DFT results

NaCl-type yttrium phosphide by vdW-DF3-opt1 → volume 22 Å³ per atom; vs experiment: volume 22.69 Å³/atom (diffraction)
LuScAs2O8 in I-4m2 by HSE06+BSE (remark: doubtful) → lowest direct exciton binding energy 0.671 eV, BSE refractive index at 589 nm 1.965
NaSnS2 in R-3m by DFT-PBEsol → volume 22 Å³ per atom
InAl$_{4}$As$_{2}$Sb$_{3}$ in Cm, +2% uniaxial strain along [010] by DFT-HSE06 → calculated E$_{g}$ 1.5 eV
HfPd$_{2}$Al in I4/mmm by DFT-HSE06 (remark: doubtful: it includes the strain energy of another functional's geometry) → ΔE$_{f}$ -1.0 eV atom⁻¹
iron monosilicide (FeSi) in Pm$\bar{3}$m by optB88-vdW (remark: doubtful) → electronic DOS in a window of about ±0.2 eV centered on the Fermi energy 0.308 states/eV per atom
CaAuMgSi$_{2}$ in I$\bar{4}$m2 by TPSS → electronic DOS in a window of about ±0.2 eV centered on the Fermi energy 0.212 states/eV per atom
D022 tantalum trialuminide by DFT-HSE06 (remark: without LO-TO splitting) → ω$_{max}$(Γ) 364 1/cm
CsClF$_{2}$ in Pnnm by DFT-r2SCAN → volume 26 Å³ per atom
Cu$_{2}$GeS$_{2}$Te in Imm2 by DFT-PBEsol → volume 20 Å³ per atom
RhPtZnGa in Pmmm by DFT-r2SCAN → electron-phonon coupling constant λ 0.211, electron mean free path at 300 K 24.77 nm
ZrTi$_{5}$O$_{3}$ in P31m by EV93 → electronic DOS in a window of about ±0.4 eV centered on the Fermi energy 0.400 states/eV per atom
AlAuOSe in Cmme by DFT-PBEsol → volume 16 Å³ per atom
YInS2 in R-3m by optB88-vdW → conduction-band effective mass 1.27 m_0
TaAgCo$_{4}$ in F$\bar{4}$3m, on the lattice of TaRhCo4 by DFT-PBEsol → lowest zone-centre optic mode frequency (negative when imaginary) 139.3 1/cm
NaInF$_{2}$Cl$_{2}$ in P4/mmm by PET-MAD-S 1.6 (machine-learned potential) → lowest zone-centre optic mode frequency (negative when imaginary) -65.16 1/cm
Ta2Re2S7Se in P3m1 by r²SCAN+D3(BJ) → calculated E$_{g}$ 0.0 eV
Mg$_{3}$Ru$_{2}$Ag in P4/mmm by DFT-HSE06 → volume 16 Å³ per atom
Rh6ZnGaSn4 in P6/mmm by DFT-HSE06 → lowest zone-centre optic mode frequency (negative when imaginary) -92.70 1/cm
BaPdLiIn in R3m by r²SCAN+SOC → volume 28 Å³ per atom
LaSc$_{3}$O$_{6}$ in R3 by r²SCAN+rVV10 → volume 13 Å³ per atom
Au$_{4}$AgIn in C2/m by vdW-DF3-opt1 → electronic DOS in a window of about ±0.2 eV centered on the Fermi energy 0.314 states/eV per atom
BaSr$_{2}$CaS$_{4}$ in Cmmm by PET-OMAD-S+D3(BJ) (machine-learned potential) → Voigt–Reuss–Hill shear modulus 32.81 GPa, Young's modulus (Voigt–Reuss–Hill average) 81.98 GPa, maximum zone-centre vibrational frequency of the computational cell 255.3 1/cm, mixing energy relative to BaSr$_{3}$S$_{4}$ and BaCa$_{3}$S$_{4}$ in the Cmmm structure -8.262 meV atom⁻¹, Poisson's ratio (Hill) 0.249, speed of sound (longitudinal, polycrystalline) 5.034 km s⁻¹
K$_{2}$LiSb in F$\bar{4}$3m by DFT-HSE06 → mass per unit volume 2.810 g/cm3, mean nearest-neighbour (NN) spacing 3.411 Å, cell length a 7.878 Å, avg. NN distance at the K site (8 neighbors) 3.411 Å